At the DFT-PBEsol level, L12 Ni₃Fe shows a lattice parameter a of 3.487 Å, a crystallographic density Dx of 9.086 g/cc and a mean nearest-neighbour distance of 2.465 Å. Experiment gives it a = 3.545 Å (diffraction).
At the r2SCAN+D3(BJ) level, C₁₆H₄Cl₄N₄ (P-1) (+1% biaxial strain in the (001) plane, other dimensions held) (remark: doubtful) shows a me* of 3.73 m0.
At the DFT-PBEsol level, Sc₃In₃TiSe₈ (R-3m) shows a C44 of 30.32 GPa, a Poisson's ratio (Hill) of 0.217, a polycrystalline longitudinal sound velocity of 3.912 km/s, an aggregate shear-wave velocity VS of 2.352 km/s and a θD from the mean sound velocity of 266.9 K.
According to GLLB-SC, lithium cyanide (LiCN) (Pnma) (remark: doubtful) has a me* of 1.46 m0.
According to HISS, Sc₂TaN₃O (Immm) has a lowest q = 0 optical phonon frequency ν_opt (minus sign if imaginary) of -275.8 1/cm.
According to DFT-HSE06, Co₆CuAg (Pmm2) (at 10 GPa) has a theoretical bandgap of 0.0 eV.
At the DFT-PBEsol level, Mn₅CoNi (R3m) (+2% biaxial strain in the (0001) plane) shows a mean density of states in a window of roughly ±0.2 eV centred on EF of 1.484 states/eV per atom, an energy relative to the unstrained structure of 15.12 meV/atom and an average in-plane stress (tensile positive) of 11.29 GPa.
According to DFT-PBEsol, MnCu₂SeO₆ (R3) (on the lattice of MnCu2TeO6) has a maximum local spin moment of 2.166 μ_B.
According to HSE06+D3(BJ), Hf3NbSe8 (P-6m2) (on the lattice of Mo3NbSe8) has a mean density of states in a window of roughly ±0.4 eV centred on EF of 0.222 states/eV per atom.
At the DFT-HSE06 level, MgAg2GeSe4 (Fmm2) shows a theoretical bandgap of 1.2 eV.
According to vdW-DF, beta-dimolybdenum nitride (+3.6% shear strain between [110] and [001]) has a mean density of states in a window of roughly ±0.2 eV centred on EF of 0.700 states/eV per atom.
According to r2SCAN+SOC, SrCu₂GeSb₂ (P-3m1) has a mean density of states in a window of roughly ±0.2 eV centred on EF of 0.103 states/eV per atom.
According to DFT-HSE06, ordered ScTa₀.₅Nb₀.₅O₄ (Pnc2) (+2.4% biaxial strain in the (001) plane, other dimensions held) has a theoretical bandgap of 4.4 eV.
According to DFT-HSE06, Ba₂HgMoO₆ (Fm-3m) (remark: doubtful: two programs disagree under PBEsol) has a median photon energy hν for optical transitions of 8.032 eV.
According to PET-OMAD-S (machine-learned potential), TiMo2Si3Ge3 (C2) (-1.2% uniaxial strain along [010]) has an energy relative to the unstrained structure of 1.798 meV/atom and a uniaxial tensile stress (negative in compression) of -3.449 GPa.
According to DFT (LDA), TaFeIrNi (Pmmm) has a volume per atom of 13 Å^3/atom.
According to mTASK, Nb₄Al₃ (I4/mmm) (+3% biaxial strain in the (001) plane) has a mean density of states in a window of roughly ±0.2 eV centred on EF of 0.797 states/eV per atom.
According to PBE0, CoAsO4 (Pnc2) has a theoretical minimum vertical band gap of 4.199 eV.
At the PET-MAD-S 1.6 (machine-learned potential) level, Rb₂LiCdF₆ (Fm-3m) (+0.5% biaxial strain in the (001) plane) shows an energy relative to the unstrained structure of 0.114 meV/atom and an average in-plane stress (tensile positive) of 0.268 GPa.
At the PET-MAD-S 1.6 (machine-learned potential) level, MgTaPd₂ (Cmmm) shows a GH of 47.91 GPa, an E_VRH of 128.3 GPa, a Poisson's ratio (Hill) of 0.339, a polycrystalline longitudinal sound velocity of 4.249 km/s, an aggregate shear-wave velocity VS of 2.098 km/s and a θD from the mean sound velocity of 278.6 K.
According to DFT-r2SCAN, BeCd₄Se₃Te₂ (Imm2) has a crystallographic density Dx of 5.490 g/cc, a mean nearest-neighbour distance of 2.618 Å, a lattice parameter a of 4.277 Å, a b lattice parameter of 4.313 Å, a length of lattice vector c of 31.18 Å and a mean bond length between the Cd site and its 4 nearest neighbours of 2.711 Å.
At the PET-MAD-S 1.6+D3(BJ) (machine-learned potential) level, Ga6Al2Se5S3 (P3m1) (+3% biaxial strain in the (0001) plane) shows a volume per atom of 24 Å^3/atom.
According to DFT-PBEsol, TiNb₂NiSi₄ (Pm) has a mean radius of the first coordination shell around the niobium site of 2.864 Å.
At the SCAN level, CaHgGe (P6₃mc) shows a power reflection coefficient at 589 nm of 61.96 %, an index of refraction at 589 nm of 4.907, a k (589 nm) of 4.087, an index of refraction at 193 nm of 0.952 and a k (193 nm) of 1.853.
At the DFT-PBEsol level, LaSc2Si4 (Immm) (-1% biaxial strain in the (001) plane) shows a volume per atom of 19 Å^3/atom.
According to DFT-r2SCAN, In5Al2P5As2 (Imm2) has a direction-averaged hole mass mh (harmonic mean) of 0.235 m0.
At the DFT-PBEsol level, TiRh2Al5 (Cm) (+1.6% uniaxial strain along [001], other dimensions held) shows a mean density of states in a window of roughly ±0.2 eV centred on EF of 0.537 states/eV per atom, an energy relative to the unstrained structure of 2.747 meV/atom and a uniaxial tensile stress (negative in compression) of 3.608 GPa.
According to DFT-PBEsol, HgCd₅S₄Te₂ (P3m1) (remark: without LO-TO splitting) has a highest-frequency Γ mode without LO–TO splitting of 284 1/cm.
According to DFT-r2SCAN, CsNa₂SbSe₄ (I-42m) (+1.6% uniaxial strain along [100]) has a me* of 0.81 m0.
According to MACE-MPA-0 (machine-learned potential), CoNiCu (I4mm) has a lowest q = 0 optical phonon frequency ν_opt (minus sign if imaginary) of 148.0 1/cm.
At the DFT-PBEsol level, VFe₂Pt₂ (C2/m) (remark: doubtful) shows a ΔEf of -0.3 eV per atom.
According to r2SCAN+rVV10, In2PbCl2Br2 (C2/m) (-2.4% biaxial strain in the (001) plane) has a theoretical minimum vertical band gap of 2.099 eV.